Calculated properties

| Formula | Space group | System | Functional | Volume [Å³ per atom] | observed |
|---|---|---|---|---|---|
| NbWAl | Cmcm, orthorhombic | - | optB88-vdW | 16.6 | - |
| alpha-LiFeO2-type lithium indium oxide | - | - | SevenNet-l3i5 (machine-learned potential) | 11.4 | - |
| GaAl2As3 | Cmc21 | - | PET-MAD-S 1.6 (machine-learned potential) | 22.9 | - |
| Sr2RuH6 | Fm-3m, cubic | +2% biaxial strain parallel to (001) | PET-MAD-S 1.6+D3(BJ) (machine-learned potential) | 12.3 | unstrained Sr2RuH6 (Fm-3m): volume = 12.19 Å³/atom (diffraction) |
| ZrOs | R-3m | - | LDA | 16.7 | ZrOs (Pm-3m): volume = 17.37 Å³/atom (diffraction) |
| TaPb2CGe2 | I-4m2, tetragonal | - | SevenNet-0 (machine-learned potential) | 24.4 | - |
| MgTe (magnesium telluride) | Cmc21, orthorhombic | - | LDA | 32.5 | MgTe (P63mc): volume = 32.42 Å³/atom (diffraction) |
| CdInGaSe2Te2 | C2, monoclinic | at 1 GPa | r2SCAN | 30.5 | - |
| MoHf2S6 | R-3, rhombohedral | - | rVV10 | 21.4 | - |
| ZrS3 (zirconium trisulfide) | P21/m, monoclinic | -3% [010] uniaxial strain | PET-OMat-S+D3(BJ) (machine-learned potential) | 19.8 | - |
| Cu2Te2S | C2/m | - | r2SCAN | 22.6 | - |
| SeOCl2 | P21/m, monoclinic | - | r²SCAN+D3(BJ) | 24.8 | - |